Calculated properties

Compound, Symmetry, System, Functional, Remark, Result, lab value
La2PtPd2, Immm, -, vdW-DF3-opt2, -, density of states N(E) averaged over approximately E_F ± 0.2 eV 0.573 states/eV per atom, -
Zr3NbN3, Cmcm, "(001) facet, 9.2 Å thick film", r2SCAN+SOC, -, density of states N(E) averaged over approximately E_F ± 0.2 eV 0.513 states/eV per atom, -
Co2Ni2Cu3, R-3m, -, r²SCAN, -, density of states N(E) averaged over approximately E_F ± 0.2 eV 0.736 states/eV per atom; spin polarization near E_F -62.95 %; maximum local spin moment 1.966 Bohr magnetons, -
La4BBrCl4, C2/m, -, PBEsol+D3(BJ), -, density of states N(E) averaged over approximately E_F ± 0.2 eV 0.479 states/eV per atom, -
Ta6Zn7, R-3m, "(10-11) surface, 4.3 Å film", HISS, -, density of states N(E) averaged over approximately E_F ± 0.2 eV 0.669 states/eV per atom, -
Zr2BiO2, I4/mmm, -, r²SCAN, -, density of states N(E) averaged over approximately E_F ± 0.2 eV 0.290 states/eV per atom, -
Pt3Pd2Zn4, P-3m1, "(10-11) facet, 10.1 Å thick film", BLYP, -, density of states N(E) averaged over approximately E_F ± 0.2 eV 0.325 states/eV per atom, -
CuInSn, P42/mmc, "(101) facet, 14.6 Å thick film", GGA-PBEsol, doubtful, density of states N(E) averaged over approximately E_F ± 0.2 eV 0.374 states/eV per atom, -
SrCoGe2, R-3m, "(11-20) surface, 8.0 Å film", r²SCAN, -, density of states N(E) averaged over approximately E_F ± 0.2 eV 0.413 states/eV per atom; spin polarization near E_F -24.73 %, -
CaLaPt4In2, P-6m2, -, HISS, -, density of states N(E) averaged over approximately E_F ± 0.2 eV 0.348 states/eV per atom, -
FeRhCoGa, F-43m, "(110) surface, 6.2 Å film", r²SCAN, -, density of states N(E) averaged over approximately E_F ± 0.2 eV 0.475 states/eV per atom; spin polarization near E_F -23.48 %; maximum local spin moment 3.311 Bohr magnetons, -
MgIn2Ga2, P4/mbm, "(100) facet, 3.6 Å thick film", HSE06, -, density of states N(E) averaged over approximately E_F ± 0.2 eV 0.267 states/eV per atom, -
NbPtS2Se2, Pm, "atomically thin sheet, 1 ML", HSEsol, -, density of states N(E) averaged over approximately E_F ± 0.2 eV 0.419 states/eV per atom, -
Ti3TaNb, C2/m, -, BEEF-vdW, -, density of states N(E) averaged over approximately E_F ± 0.2 eV 1.424 states/eV per atom, -
Ba5Sr4Mg, P4/mmm, "(101) facet, 8.6 Å thick film", GGA-PBEsol, -, density of states N(E) averaged over approximately E_F ± 0.2 eV 1.529 states/eV per atom, -
PdFeOTe, P4/nmm, -, GGA-PBEsol, -, density of states N(E) averaged over approximately E_F ± 0.2 eV 0.726 states/eV per atom; spin polarization near E_F -35.17 %; maximum local spin moment 2.766 Bohr magnetons, -
SiTe, P-3m1, "sheet, 2 layers", LDA, -, density of states N(E) averaged over approximately E_F ± 0.2 eV 0.146 states/eV per atom, -
PrCuSb2, P4/nmm, -, LDA (VWN), -, density of states N(E) averaged over approximately E_F ± 0.2 eV 3.295 states/eV per atom; spin polarization near E_F 88.97 %; maximum local spin moment 1.976 Bohr magnetons, -
ScPtGaAl, -, "(110) film, about 12 Å thick (on the ordered crystal's own axes), with Ti for the outermost Sc", r²SCAN, -, density of states N(E) averaged over approximately E_F ± 0.2 eV 0.562 states/eV per atom, -
EuCrO3, -, "slab model of the (001) surface, with a thickness of about 8 Å", r²SCAN, not the ground state, density of states N(E) averaged over approximately E_F ± 0.2 eV 0.588 states/eV per atom; spin polarization near E_F 100 %; maximum local spin moment 6.309 Bohr magnetons, -
WSi2C3, Imm2, "(010) facet, 19.1 Å thick film", r2SCAN+SOC, -, density of states N(E) averaged over approximately E_F ± 0.2 eV 0.266 states/eV per atom, -
Pt2GeSn, Pmmn, "(100) facet, 6.0 Å thick film", HSE06, -, density of states N(E) averaged over approximately E_F ± 0.2 eV 0.291 states/eV per atom, -
Ta2WCo9, P-3m1, "(0001) facet, 6.2 Å thick film", PBEsol+SOC, -, density of states N(E) averaged over approximately E_F ± 0.2 eV 1.182 states/eV per atom; maximum local spin moment 0.809 Bohr magnetons; max. abs. orbital moment on a single atom 0.036 Bohr magnetons, -
Au8AgZn6, R-3, "(0001) facet, 10.6 Å thick film", GGA-PBEsol, -, density of states N(E) averaged over approximately E_F ± 0.2 eV 0.299 states/eV per atom, -
PtNiZn3, C2/c, "(001) facet, 4.3 Å thick film", r2SCAN+rVV10, doubtful, density of states N(E) averaged over approximately E_F ± 0.2 eV 0.469 states/eV per atom, -
Fe2Co2Al, R-3m, "(0001) facet, 12.3 Å thick film", GGA-PBEsol, -, density of states N(E) averaged over approximately E_F ± 0.2 eV 0.561 states/eV per atom; spin polarization near E_F -21.05 %; maximum local spin moment 2.763 Bohr magnetons, -
Ag3Te, P63/mmc, "(10-11) facet, 10.6 Å thick film", r²SCAN, -, density of states N(E) averaged over approximately E_F ± 0.2 eV 0.162 states/eV per atom, -
TiVWMn, F-43m, "(110) surface, 8.5 Å film", GGA-PBEsol, -, density of states N(E) averaged over approximately E_F ± 0.2 eV 1.263 states/eV per atom, -
VNi2Ga, P4/mmm, "(110) facet, 7.4 Å thick film", vdW-DF-cx, -, density of states N(E) averaged over approximately E_F ± 0.2 eV 0.857 states/eV per atom, -
B1 NpSe, -, -, GGA-PBEsol, -, density of states N(E) averaged over approximately E_F ± 0.2 eV 3.543 states/eV per atom; average electron speed at the Fermi level 1.011 10⁵ m/s; spin polarization near E_F 84.53 %; maximum local spin moment 3.595 Bohr magnetons, ordered moment 1.3 μB (for Np)
BaAu2GaAl, P4/nmm, -, r²SCAN, -, density of states N(E) averaged over approximately E_F ± 0.2 eV 0.550 states/eV per atom, -
NbRhNi2, Pmmn, -, HSE06, -, density of states N(E) averaged over approximately E_F ± 0.2 eV 0.294 states/eV per atom, -